Crystal  Space group  Case  Method  Remark  Result  experiment
Mn4SeTe3  Pmm2  -  rev-vdW-DF2  -  maximum site-projected spin moment 3.567 μB  -
Mn3PtNi8  P4/mmm  +3.6% biaxial strain in the (001) plane  DFT-PBE  -  average volume per atom 12.2 Å³ per atom  -
B2 CoFe  -  under 12 GPa  DFT (LDA)  without LO-TO splitting  highest optical phonon frequency at Γ 258 1/cm  -
K2TaNbO6  #160  -  HSE06@PBE  -  calculated Eg^dir 3.853 eV  -
GaAlSb2  #156  -  DFT-r2SCAN  -  harmonic mean of the directional hole effective masses 0.142 m₀  -
Re2Si  P63/mmc  -  DFT-r2SCAN  -  calculated E_gap 0.00 eV  -
MgGeN2  P3m1  -  DFT-r2SCAN  doubtful: it includes the strain energy of another functional's geometry  formation energy -0.49 eV per atom  -
AlSb  Pa-3  -  DFT-PBEsol  -  E − EZB 87.55 meV per atom  -
MgZnSe2  #156  -  DFT-PBEsol  -  effective mass of electrons 0.13 m₀  -
W3AlC2  #194  -  DFT-r2SCAN  -  calculated E_gap 0.00 eV  -
wurtzite ZnS  P63mc  -  DFT-PBE  -  G_VRH 32.69 GPa; isotropic Young's modulus in the Voigt–Reuss–Hill (VRH) scheme 84.85 GPa; C11 116.1 GPa; C12 52.08 GPa; C13 39.34 GPa  shear modulus = 33.3 GPa (single crystal), Young's modulus = 87.3 GPa (single crystal), C11 = 131.2 GPa, C12 = 60 GPa (single crystal, ultrasonic), C13 = 50.9 GPa
Na2LiClBr2  P3m1  -3% biaxial strain in the (0001) plane  HSE06@PBE  -  calculated E_gap 5.35 eV  -